[PET-OMat-S (machine-learned potential)] RbLiCuBr4 [I-4m2, tetragonal]: mean atomic volume = 36 Å^3/atom
[DFT (PBE)] 15R-ZnS [R3m]: mean atomic volume = 20 Å^3/atom; vs experiment: volume = 19.85 Å³/atom (15-layer polytype, diffraction)